Simulation summary

Compound & Space group & System & Theory & Remark & Result & experimental value \\
\hline
Na$_{3}$AsS$_{4}$ & Cmc2$_{1}$, No. 36 & - & r2SCAN meta-GGA & - & cell volume per atom 22 Å³/atom & - \\
LaIrSi2 & Cmcm & (110) surface & r2SCAN meta-GGA & - & γ$_{surf}$ 1.4 J/m² & - \\
AlGa$_{6}$ScO$_{12}$ & R3, No. 146 & - & r2SCAN meta-GGA & - & crystallographic density D$_{x}$ 5.79 g cm⁻³; E$_{hull}$ (compound itself excluded from the hull) 41 meV per atom; E$_{coh}$ 5.32 eV atom⁻¹ & - \\
Na3CH2Cl3 & Cmme & - & r2SCAN meta-GGA & - & crystallographic density D$_{x}$ 2.02 g cm⁻³; E$_{hull}$ (compound itself excluded from the hull) 24 meV per atom; E$_{coh}$ 3.60 eV atom⁻¹ & - \\
CsICl$_{2}$ & R-3m, No. 166 & - & r²SCAN+rVV10 & - & computed smallest direct gap 2.74 eV & - \\
InOBr & Pmmn & (001) surface & r²SCAN+rVV10 & - & E$_{vac}$ − E$_{VBM}$ 7.5 eV & - \\
scheelite-type ZnSrF$_{4}$ & - & - & a hybrid's calculation of manganese's light (HSE06 ΔSCF on r²SCAN+U's structure, scaled to measurement) & - & photon energy of Mn(II) emission 2.18 eV & - \\
Pb$_{2}$TeO$_{5}$ & C2/c, No. 15 & - & HSE06 hybrid DFT & - & computed smallest direct gap 3.63 eV & - \\
Ba3Y2O5Se & Pmm2 & - & r2SCAN meta-GGA & - & cell volume per atom 20 Å³/atom & - \\
InLuI$_{4}$ & C2/m, No. 12 & - & r²SCAN+rVV10 & - & magnetic moment per atom 0.0 Bohr magnetons per atom & - \\
InBiBa$_{2}$O$_{6}$ & R-3, No. 148 & - & r2SCAN meta-GGA & - & ΔH$_{f}$ -2.1 eV atom⁻¹ & - \\
Co$_{2}$Sm$_{3}$Ge$_{4}$ & C2/m, No. 12 & - & r2SCAN meta-GGA & - & ΔH$_{f}$ -0.7 eV atom⁻¹ & - \\
(102)-oriented ZrP$_{2}$ surface & Pnma, No. 62 & - & r2SCAN meta-GGA & - & γ$_{surf}$ 1.3 J/m² & - \\
Au$_{5}$Ba$_{4}$Cs & Cmcm, No. 63 & - & DFT (PBE) & - & cell volume per atom 36 Å³/atom & - \\
spinel ZnGa2O4 & Fd-3m & neutral O vacancy & r2SCAN meta-GGA & - & ΔM$_{tot}$ per vacancy 0.00 μ_B & - \\
(0001)-oriented rhombohedral LaOF surface & - & - & r²SCAN+rVV10 & - & E$_{vac}$ − E$_{VBM}$ 6.1 eV & - \\
BaTh3Au2Ge4 & R-3m & - & r2SCAN meta-GGA & - & crystallographic density D$_{x}$ 9.46 g cm⁻³; E$_{coh}$ 5.08 eV atom⁻¹; total DOS at the Fermi energy 0.30 per eV per atom & - \\
Cs$_{3}$NO$_{4}$ & Pmmn, No. 59 & - & DFT (PBE) & - & crystallographic density D$_{x}$ 4.63 g cm⁻³; E$_{hull}$ (compound itself excluded from the hull) 73 meV per atom; E$_{coh}$ 3.42 eV atom⁻¹ & - \\
NbReO6 & C2 & - & r²SCAN+rVV10 & - & crystallographic density D$_{x}$ 5.81 g cm⁻³; E$_{hull}$ (compound itself excluded from the hull) 17 meV per atom; E$_{coh}$ 6.18 eV atom⁻¹ & - \\
LiYTe2 & P3m1 & - & r²SCAN+rVV10 & - & E$_{hull}$ (compound itself excluded from the hull) 29 meV per atom & - \\
HfO2: monoclinic HfO2 with 1 O and 1 H added, in charge state +1, structure 4c4e33 & - & - & PBEsol & - & energy referenced to the starting point -0.14 eV & - \\
Tl knocked out of InP at +1% strain & - & - & DFT (PBEsol) & - & formation energy E$_{f}$ of the Frenkel pair 4.75 eV; relaxation volume of the pair -4.37 Å3 & - \\
(0001)-oriented CaCu5-type Cu$_{5}$La surface & P6/mmm, No. 191 & - & learned potential, on a structure that it relaxed and DFT didn't & - & machine-learning force field (MLFF) adsorption energy ΔE$_{ads}$ of H at a geometry relaxed only with the MLFF -0.59 eV; E$_{ads}$ of CH$_{3}$ (MLIP energy and geometry, no DFT relaxation) 0.51 eV; MLIP adsorption energy of H relative to that of CH$_{3}$ (MLIP-relaxed structure, no DFT relaxation) -1.10 eV & - \\
B2 YZn & Pm-3m & - & r²SCAN+rVV10 & - & ΔH$_{f}$ -0.4 eV atom⁻¹ & formation enthalpy = -89.79 kJ/mol (powder, 298 K, zinc vapour pressure by dew point) \\
ilmenite-type BiNaO$_{3}$ & - & - & r2SCAN meta-GGA & no self-trapped carrier was found & E$_{ST}$ (electron) 0.00 eV & - \\
AuErH & R-3m, No. 166 & face: (0 0 1) & a learned potential, on slabs that it relaxed and DFT didn't & - & area-weighted surface energy of the Wulff shape (MLIP-relaxed slabs, no DFT relaxation) 1.08 J/m²; Wulff area fraction of the main facet family from slabs relaxed with a machine-learning potential but not with DFT 33 %; flatness of the equilibrium crystal shape from slabs relaxed with a machine-learning potential rather than DFT 1.01; elongation of the Wulff construction from slabs optimized with a machine learning interatomic potential but not with DFT 1; Wulff shape sphericity (MLIP-relaxed slabs, no DFT relaxation) 0.93; Wulff area fraction of {001} from slabs relaxed with a machine-learned potential and not with DFT 15 % & - \\
CuPtHoSi$_{2}$ & P4/nmm, No. 129 & $\mathrm{H_{i}}$ & DFT (PBEsol) & 4f moments left out & E$_{bind}$ (single H interstitial) -0.30 eV; volume occupied by a single inserted H atom 2.2 Å3; net spin moment change of the simulation cell after inserting one hydrogen atom 0.00 μ_B & - \\
InTeBr & P2$_{1}$/c, No. 14 & - & r²SCAN+rVV10 & - & computed E$_{gap}$ 2.1 eV & - \\
PdRb$_{2}$Br$_{4}$ & I4/mmm, No. 139 & - & r²SCAN+rVV10 & - & ΔH$_{f}$ -1.3 eV atom⁻¹ & - \\
Me3SiOMe (T = 150 °C) & - & - & B3LYP-D3(BJ) energies with OrbMol vibrations in transition-state theory & - & log10 of the selectivity toward oxide 3.62 & - \\
ThSnSb3 & P4/nmm & (001) surface & r²SCAN+rVV10 & - & γ$_{surf}$ 0.4 J/m² & - \\
ReO$_{5}$P & P4/n, No. 85 & spin polarisation off & r2SCAN meta-GGA & - & cell volume per atom 11 Å³/atom & - \\